Simulation summary

## Li2FeNiO4 (lithium iron nickel oxide) in I-4m2, (110) in-plane biaxial strain of +1.6%
vdW-DF-cx results
calculated energy gap: 0.0 eV

## K2SrNiN6O12 in Fm-3, at 1.5 GPa
MACE-MPA-0 (machine-learned potential) results
volume: 13 Å³ per atom
measured: K2SrNiN6O12 (Fm-3) at ambient pressure: volume = 13.18 Å³/atom (diffraction)

## SrNiSnH (strontium nickel tin hydride) in P4/nmm, (100) in-plane biaxial strain of -1.2%
vdW-DF2 results
calculated energy gap: 0.0 eV

## BCT-zinc oxide
PBE+D3(BJ) results
calculated energy gap: 0.8 eV
measured: ZnO (adamantine, P63mc): band gap = 3.3 eV (300 K)

## Al-Cd compound AlCd2 in I4/mmm, with the lattice vectors of AlAu2
DFT-PBE results
DOS near E_F (about ±0.2 eV): 0.375 states/eV per atom

## NiCuAl3 in P3m1, at 10 GPa
DFT-PBEsol results
DOS near E_F (about ±0.2 eV): 0.190 states/eV per atom

## CdZn3S4 (cadmium zinc sulfide) in P3m1
SCAN results
remark: doubtful: it includes the strain energy of another functional's geometry
ΔE_f: -0.9 eV atom⁻¹

## VSiC2 in P63mc
SevenNet-l3i5 (machine-learned potential) results
ΔE_f: 0.0 eV atom⁻¹

## AgCu2In in P3m1
vdW-DF-cx results
average v_F: 9.521 10⁵ m/s

## SiGe7 in P-43m
DFT-PBE results
remark: without LO-TO splitting
highest-frequency Γ mode without LO–TO splitting: 363 cm^-1

## BaPbTi2O6 (barium lead titanium oxide) in Pmm2
DFT-PBE results
remark: doubtful
hole effective mass (harmonic mean over directions): 1.461 m_e

## Ga5AlP3Sb3 in R3
revPBE results
remark: doubtful: it includes the strain energy of another functional's geometry
ΔE_f: -0.2 eV atom⁻¹

## AlB2-type yttrium diboride
DFT-PBEsol results
bulk modulus K: 173 GPa

## Ag-Au-Sn compound Ag5AuSn2 in Amm2
DFT-PBE results
remark: doubtful: it includes the strain energy of another functional's geometry
ΔE_f: 0.0 eV atom⁻¹

## NbN in I41md, -2.25% biaxial strain in the (001) plane, other dimensions held
DFT (r2SCAN) results
strain energy per atom: 32.60 meV/atom
mean in-plane normal stress in the tension-positive convention: -22.05 GPa

## Sr3Zr2SnO9 (strontium zirconium tin oxide) in P4/mmm
DFT-PBEsol results
CBM effective mass: 0.43 m_e

## ZrTi2VSi4 (zirconium titanium vanadium silicide) in Pmm2
DFT-PBEsol results
volume: 15 Å³ per atom

## NaSbTe2 in R-3m, +2.4% axial strain in the [0001] direction
PBE+D3(BJ) results
remark: doubtful
hole effective mass (harmonic mean over directions): 0.643 m_e

## molybdenum ditelluride, two-dimensional crystal, ε_biax = +3.6% in plane
DFT (r2SCAN) results
lowest q = 0 optical phonon frequency ν_opt (minus sign if imaginary): 113.7 cm^-1

## Cd2AsCl in P3m1, at 6 GPa
DFT-PBEsol results
volume: 24 Å³ per atom

## VCr3N4 (vanadium chromium nitride) in Pmmm
PET-OMat-S (machine-learned potential) results
remark: not the ground state; without LO-TO splitting
highest-frequency Γ mode without LO–TO splitting: 562 cm^-1

## Co-Al compound CoAl3 in P4/mmm, +2.4% strain along [100], no Poisson relaxation
DFT-PBE results
average nearest-neighbor distance ⟨d_NN⟩: 2.554 Å
min. Co–1NN distance: 2.487 Å
longest center-to-vertex distance in the Co coordination polyhedron: 2.820 Å

## SnMoS2Se2 in P3m1, (0001) in-plane biaxial strain of -0.8%
WC results
calculated energy gap: 0.0 eV

## AsNbO4 in Cmcm
hybrid DFT (HSE06) results
calculated energy gap: 2.3 eV